Calculated properties

r2SCAN+rVV10 run on Sb4SnTe7 (#164) (remark: doubtful: the gap is so narrow that the bands may be inverted) finished: electron band mass = 0.14 m0
GW (G₀W₀@PBE) run on Pb5SO8 (P21/c), -1% biaxial strain in the (001) plane finished: calculated lowest direct band-gap energy E_dir = 3.113 eV
r²SCAN run on anti-Ruddlesden–Popper Ca4As2O (I4/mmm) finished: calculated lowest direct band-gap energy E_dir = 1.822 eV
PBEsol+SOC run on Au3Mg4 (I4/mmm), +2.4% biaxial strain in the (110) plane finished: calculated band gap Eg = 0.0 eV
PBEsol run on ClNaO4 (#137) finished: formation energy per atom = -0.6 eV per atom [lab value: ClNaO4 (Cmcm): formation enthalpy -383.3 kJ/mol, or -0.6621 eV/atom (298.15 K, evaluated thermochemical table)]
OFR2 run on Fe2O5SrY (#123) finished: total magnetic moment per atom = 0.8 Bohr magnetons per atom
r²SCAN run on Fe3Sn (#194), +1% uniaxial strain along [1-100] finished: calculated band gap Eg = 0.0 eV
PBEsol run on AgNi3Pt2 (#8), on the lattice of Ru3Pt2Ag finished: average nearest-neighbor distance ⟨dNN⟩ = 2.622 Å, ⟨dNN⟩ (Ni site, 12-fold coordination) = 2.708 Å
PBEsol run on Mg2O6PSb (#63) finished: electron band mass = 0.84 m0
HSE06 run on ZnTe (P6422), -2% biaxial strain in the (10-10) plane finished: calculated band gap Eg = 1.2 eV [lab value: unstrained ZnTe (F-43m): band gap 2.26 eV]
PET-MAD-S 1.6 (machine-learned potential) run on Cs2HgRb2Sb2 (#166), -2% biaxial strain in the (0001) plane finished: average volume per atom = 51 Å³ per atom
MS2 run on NbW2Pt2Al4 (C222) (remark: doubtful: it includes the strain energy of another functional's geometry) finished: formation energy per atom = -0.2 eV per atom